First-principles data

When HgZn$_5$SeTe$_5$ in P3m1, trigonal is calculated with WC (remark: doubtful: the gap is so narrow that the bands may be crossed or inverted), the theoretical band-gap energy is 0.05 eV.
We ran PBEsol on RuPdPt$_2$Ge$_4$ in Pm, monoclinic and found that its average volume per atom is 15.7 A^3/atom.
When PbSnO3 in I4/m is calculated with MACE-MPA-0 (machine-learned potential), the average volume per atom is 17.8 A^3/atom. When PbSnO3 (Fd-3m) is measured, the volume is 15.39 Å³/atom (diffraction).
We ran vdW-DF-C09 on ZnO and found that its polycrystalline transverse sound velocity is 2.151 km/s and its Θ$_D$ (elastic) is 319.6 K. In the lab, ZnO (P63mc) shows a transverse speed of sound of 2.86 km/s (298 K) and a Debye temperature of 416 K.
We ran PBE on Lu$_2$ScAlO$_6$ in P-6m2, hexagonal and found that its effective mass of electrons is 0.87 mₑ.
When Pb$_4$ZnSe$_5$ in I4/mmm, tetragonal is calculated with PBEsol, the theoretical minimum direct energy gap is 0.685 eV.
We ran PBE on delafossite CuAlO$_2$ in R-3m, rhombohedral (remark: without LO-TO splitting) and found that its highest phonon wavenumber at q = 0 (without LO–TO splitting) is 731 cm-1. In experiments on it, the highest zone-centre phonon is 767 cm⁻¹ (delafossite, powder, Raman spectroscopy).
We ran PBEsol on BaCrSb2 in I4/mmm and found that its ΔH$_f$ is -0.39 eV per atom.
When Cu3Au-type TaIr$_3$ is calculated with LDA, the theoretical band-gap energy is 0.00 eV.
We ran SevenNet-l3i5 (machine-learned potential) on C36 TiCo2 in P63/mmc (-2% uniaxial strain along [0001]) and found that its E$_{strained}$ − E$_{unstrained}$ is 3.093 meV atom⁻¹ and its applied uniaxial stress (σ > 0 for tension) is -4.039 GPa.
We ran PET-OMat-S (machine-learned potential) on ordered ZnS$_{0.5}$Te$_{0.5}$ in P-4m2, tetragonal and found that its average volume per atom is 24.7 A^3/atom.
We ran revPBE+D3(BJ) on AuAlO2 in R-3m (at 6 GPa) and found that its average volume per atom is 10.5 A^3/atom.